rhombohedral ordered GaP₀.₄As₀.₄Sb₀.₂ (space group R3m) (-3% biaxial strain in the (0001) plane) was studied in PBE, where its strain normal to the (0001) plane equals 1.544 %. trigonal NiCo₂Si₂ (space group P3m1) was studied in MACE-MPA-0 (machine-learned potential), where its lowest optical phonon at the zone centre (negative if imaginary) equals 147.3 cm⁻¹. Within revTPSS, InGa4PSb4 (space group R3m) (remark: doubtful: it includes the strain energy of another functional's geometry) is found to have an energy of formation of -0.06 eV per atom. tetragonal ordered Sc₀.₅In₀.₅N (space group P4/mmm) was studied in PET-OMat-S (machine-learned potential), where its volume equals 12.3 Å³ per atom. CsCl-type ZrRh was studied in SCAN, where its volume equals 17.4 Å³ per atom. As measured, it has a volume of 17.89 Å³/atom (diffraction). Within vdW-DF2, In5Sb3As2 (space group I-4m2) is found to have a volume of 37.6 Å³ per atom. trigonal Si₂CGe (space group P3m1) (+2% biaxial strain in the (0001) plane) was studied in PET-OMAD-S (machine-learned potential), where its volume equals 16.1 Å³ per atom. hexagonal MnSb (space group P6₃/mmc) (at 7.5 GPa) was studied in LDA, where its density of states within about 0.2 eV of the Fermi level equals 1.305 states/eV per atom, its mean Fermi velocity equals 2.283 10⁵ m/s and its spin polarisation near the Fermi level equals -58.59 %.